crystal  space group  case  experimental value  theory  remark  result
RbICl6  R-3m, no. 166  -  -  hybrid DFT (HSE06)  -  absorption edge at α = 10 μm⁻¹ 2.602 eV; spectral reflectance at 589 nm 20.01 %; refractive index at 589 nm 2.619; k (589 nm) 0.000; refractive index at 193 nm 0.093; k (193 nm) 0.833
BaTeBr6  C2/m, no. 12  -  -  DFT (r2SCAN)  -  calculated direct band gap 1.598 eV
C36H30N4  P-1, no. 2  -  volume = 10.29 Å³/atom (296 K, diffraction)  HSE06+D3(BJ)  doubtful: the cell isn't fully relaxed  mean atomic volume 9.5 Å³/atom
Co4ZnGaN2  P-6m2  -  -  vdW-DF-cx  -  calculated band gap 0.00 eV
GaTi2C MAX phase  P63/mmc, no. 194  (11-20) in-plane biaxial strain of +1.5%  -  DFT-PBEsol  -  mean atomic volume 13.7 Å³/atom
wolframite-type gallium tantalate  -  -  -  hybrid DFT (HSE06)  -  calculated direct band gap 5.413 eV
rock-salt LaSb  Fm-3m  -  formation enthalpy = -261.1 kJ/mol (300 K, direct-reaction isoperibol calorimetry)  DFT-PBEsol  -  E_f -1.26 eV/atom
Ga3Sc5N8  Cmm2, no. 35  -  -  DFT-PBEsol  -  E_f -1.33 eV/atom